Calculated properties

| compound | symmetry | case | experiment | method | remark | result |
|---|---|---|---|---|---|---|
| In3Se2S | Cm, no. 8 | (100) in-plane biaxial strain of +2% | - | PBE+D3(BJ) | - | longest center-to-vertex distance in the In coordination polyhedron 2.809 Å; ε⊥ (normal to the (100) plane) -1.170 % |
| Ga2AlN3 | Immm | +1% uniaxial strain along [001] | - | PBEsol | - | mh* (harmonic average over directions) 0.599 m_e; strain energy 1.040 meV per atom; uniaxial stress (tension positive) 4.125 GPa |
| TiSi4C5 | I-4m2, no. 119 | - | - | PET-MAD-S 1.6 (machine-learned potential) | - | ΔEf -0.28 eV atom⁻¹ |
| ZrMoN2 | P-6m2 | - | - | PBEsol | - | lowest zone-centre optic mode frequency (negative when imaginary) 134.9 cm-1 |
| NaCrP2S7 | C2, no. 5 | (001) in-plane biaxial strain of -1.2% | - | PBE | - | maximum site-projected spin moment 2.787 μB; strain energy 1.594 meV per atom; half-trace of the in-plane stress tensor (compression negative) -0.789 GPa |
| ScAs | Fm-3m, no. 225 | at the lattice parameters of ScP | - | PET-OMAD-S (machine-learned potential) | - | longitudinal wave speed cL in a polycrystal 6.129 km s⁻¹; vt (polycrystal) 3.317 km s⁻¹; Debye temperature from elastic constants 420.2 K |
| GaIn3Sb4 | Amm2, no. 38 | - | - | PBEsol | - | bulk modulus 44 GPa |
| MgZn2O3 | Cmc21, no. 36 | ordered Cmc21 structure with 33% unlike-atom pairs | - | MACE-MPA-0+D3(BJ) (machine-learned potential) | - | energy measured from that of the Cmc21 ordering with an unlike-pair fraction of 56% 4.483 meV per atom |
| KLaMg2O4 | P4/mmm, no. 123 | ε_biax = +3% in the (001) plane, all other strains zero | - | PET-OMat-S (machine-learned potential) | - | strain energy 23.52 meV per atom; half-trace of the in-plane stress tensor (compression negative) 7.823 GPa |
| Ti2Mo2CN | I-4m2, no. 119 | 12 GPa | - | WC | - | near-Fermi-level density of states (DOS, window half-width ≈ 0.2 eV) 0.780 states/eV per atom |
| Sn2PF | Pmn21, no. 31 | - | - | optB88-vdW | - | calculated bandgap 0.71 eV |
| RbAgNiF5 | Imma | - | - | PBE+U | - | net magnetization 0.12 μ_B/atom |
| Ti2GeSi3 | P2/c, no. 13 | (001) in-plane biaxial strain of +1% | - | PET-OMAD-S (machine-learned potential) | - | average volume per atom 14.4 Å3/atom |
| ScInN2 | R-3m, no. 166 | - | - | PW91 | doubtful | electron effective mass 0.21 m_e |
| Li2CuW2O8 | P-1 | -3% uniaxial strain along [100] | - | PET-OMat-S (machine-learned potential) | - | strain energy 4.429 meV per atom; uniaxial stress (tension positive) -4.151 GPa |
| LaB12Pb | P4/mmm, no. 123 | - | - | PBEsol | - | density 5.473 g/cm³; mean nearest-neighbour (NN) spacing 1.871 Å; a-axis length 4.160 Å; unit-cell parameter c 8.341 Å; average distance from the Pb site to its 24 nearest neighbors 3.070 Å |
| HfN | P63/mmc, no. 194 | - | - | PBEsol | doubtful | average electron speed at the Fermi level 4.905 10⁵ m/s |
| Hg2SSe | P-4m2 | +1% uniaxial strain along [001], other dimensions held | - | PBEsol | - | strain energy 0.512 meV per atom; uniaxial stress (tension positive) 0.652 GPa |
| AlCl3 | - | two-dimensional structure, biaxial strain ε∥ = -1% | - | PBEsol | - | calculated minimum direct energy gap 5.583 eV |
| beta-cristobalite SiO2 | I-42d, no. 122 | 7.5 GPa | SiO2 (amorphous, fused silica) at ambient pressure: band gap = 8.9 eV | PBEsol | - | calculated bandgap 6.22 eV |
| antifluorite Li2S | - | - | volume = 15.62 Å³/atom (diffraction) | PBEsol | - | average volume per atom 15.1 Å3/atom |
| TiNbN2 | P4/mmm, no. 123 | under uniaxial strain of -0.8% in the [001] direction | - | PBE | - | strain energy 1.148 meV per atom; uniaxial stress (tension positive) -4.679 GPa |
| CeB3C3 | R3m, no. 160 | - | - | CHGNet 0.3.0 (machine-learned potential) | doubtful: it relaxed to a cell whose proportions differ from the given one's by over 8% | average volume per atom 9.5 Å3/atom |
| Zn2HfSnO6 | R3, no. 146 | 4 GPa | - | PBEsol | - | electron effective mass 0.30 m_e |
| BaPd2CSe | P4mm, no. 99 | - | - | PBEsol | - | ΔEf -0.18 eV atom⁻¹ |
| WMoO6 | P4mm, no. 99 | (001) in-plane biaxial strain of +1.5% | - | HSE06@PBE | - | calculated minimum direct energy gap 1.756 eV |
| W2MoC2Si | Amm2, no. 38 | - | - | LDA | - | ΔEf -0.08 eV atom⁻¹ |
| Sb2O2Te | R3m, no. 160 | - | - | rev-vdW-DF2 | - | electron effective mass 0.33 m_e |
| ZrMo2O8 | P-3m1 | - | - | HSE06@PBE | - | calculated minimum direct energy gap 4.981 eV |
| Hf3SSe4Te | P3m1 | - | - | LDA | - | near-Fermi-level density of states (DOS, window half-width ≈ 0.2 eV) 0.139 states/eV per atom |
| Sc2InGaO6 | R3, no. 146 | (10-10) in-plane biaxial strain of -1.5% | - | PBE | doubtful | mh* (harmonic average over directions) 1.981 m_e |
| HfTiGe2 | P21/m | - | - | PBEsol | - | average distance from the Ge site to its 9 nearest neighbors 2.701 Å |